Cr6NiPt (Pm-3) by DFT (r2SCAN) → formation energy from the elements 0.0 eV atom⁻¹
YTh3As4 (No. 221) by DFT (r2SCAN) → crystal density 8.45 g cm⁻³, ΔE vs. competing phases 8 meV/atom, atomisation energy per atom 5.82 eV atom⁻¹, density of states at the Fermi level 0.46 per eV per atom
ZnSnN2 (Pmc21) by hybrid DFT (HSE06) → calculated bandgap 1.4 eV
Sr3NiNb2O9 (strontium nickel niobate) (No. 164) by r2SCAN+U → atomic volume 13 A^3/atom
TaBe2Si2 (I4/mmm) by DFT (r2SCAN) → net magnetization 0.0 μB/atom
LaOBr (lanthanum oxide bromide) (No. 129) by r2SCAN+rVV10 → K0 59 GPa
BiPtTe (P213) by DFT (r2SCAN) → crystal density 11.62 g cm⁻³, ΔE vs. competing phases -9 meV/atom, atomisation energy per atom 3.78 eV atom⁻¹, density of states at the Fermi level 0.47 per eV per atom [expt.: BiPtTe (maslovite, Pa-3): density 11.81 g/cm³]
AlZrGe2N5 (No. 160) by DFT (r2SCAN) → net magnetization 0.0 μB/atom
HfCo2Zn (No. 225) by DFT (r2SCAN) → largest atomic magnetic moment 1.18 Bohr magnetons, net magnetization 0.00 T, magnitude of the spin polarisation of the Fermi-level density of states 0.0 %, FM stabilisation energy against the most favourable competing order -68 meV per magnetic atom
CaCuF4 (No. 140) by DFT (r2SCAN) → atomic volume 12 A^3/atom [expt.: volume 12.43 Å³/atom (diffraction)]
Lu3O4Cl (No. 166) by hybrid DFT (HSE06) → atomic volume 15 A^3/atom
PH2Cl3 (R-3) by r2SCAN+D3 → crystal density 1.91 g cm⁻³